## Ni3RhPt4 (I4/mmm)
SevenNet-l3i5 (machine-learned potential) results
shear modulus (Hill average): 81.16 GPa
Young's modulus (Hill average): 218.2 GPa
elastic constant C11: 373.3 GPa
elastic constant C12: 144.1 GPa
elastic constant C13: 198.0 GPa
elastic constant C33: 281.3 GPa

## C4H6N2S2Sn (Pmmn)
SevenNet-0+D3(BJ) (machine-learned potential) results
volume: 13.0 Å³/atom
expt.: volume = 13.92 Å³/atom (174 K, diffraction)